Simulation summary

* PbGeSi4C4Sn2 (Cm): DFT (PBEsol) formation enthalpy 0.40 eV per atom
* InGa3PBiSb2 (Cm): PET-OMAD-S (machine-learned potential) formation enthalpy -0.07 eV per atom
* B1 rubidium hydride: PET-OMAD-S (machine-learned potential) formation enthalpy -0.18 eV per atom; vs experimental value: formation enthalpy = -52.3 kJ/mol, or -0.271 eV/atom (powder, tabulated standard enthalpy of formation)
* InGa5P3Sb3 (Cm): SevenNet-l3i5 (machine-learned potential) formation enthalpy -0.23 eV per atom
* ordered Ga0.5Al0.5P (P3m1): PET-OMAD-S+D3(BJ) (machine-learned potential) formation enthalpy -0.44 eV per atom
* ordered HfSnS1.5Te0.5Se2 (Pm): PBE+D3(BJ) formation enthalpy -0.84 eV per atom
* PbGe3 (Cmcm): DFT-LDA formation enthalpy 0.16 eV per atom
* MnAs (manganese monoarsenide) (Pnma): AM05 (remark: doubtful: it includes the strain energy of another functional's geometry) formation enthalpy -0.24 eV per atom; vs experimental value: MnAs (P63/mmc): formation enthalpy = -14 kcal/mol (298 K)
* Sn2RhVTe6, 2D form: optB88-vdW (remark: doubtful: it includes the strain energy of another functional's geometry) formation enthalpy -0.07 eV per atom
* β-trisilicon tetranitride: rev-vdW-DF2 (remark: doubtful: it includes the strain energy of another functional's geometry) formation enthalpy -1.23 eV per atom; vs experimental value: formation enthalpy = -828 kJ/mol, or -1.226 eV/atom (powder, 298.15 K, fluorine combustion calorimetry)
* NiIn4 (Ccce): PET-OMat-S (machine-learned potential) formation enthalpy -0.05 eV per atom
* ordered InSe0.75S0.25 (C2/m), 2D form, layer count 1: PBEsol+D3 formation enthalpy -0.47 eV per atom
* C40 TaSi2 (P6222): DFT (PBEsol) (remark: doubtful: it includes the strain energy of another functional's geometry) formation enthalpy -0.57 eV per atom; vs experimental value: formation enthalpy = -115.9 kJ/mol (298 K)
* Fe2PtNi (P4/mmm): DFT (PBE) (remark: doubtful: it includes the strain energy of another functional's geometry) formation enthalpy -0.15 eV per atom
* Al2NP (R3m): RPBE (remark: doubtful: it includes the strain energy of another functional's geometry) formation enthalpy -0.56 eV per atom
* Hf4AlNbC6 (C2): DFT (PBE) formation enthalpy -0.66 eV per atom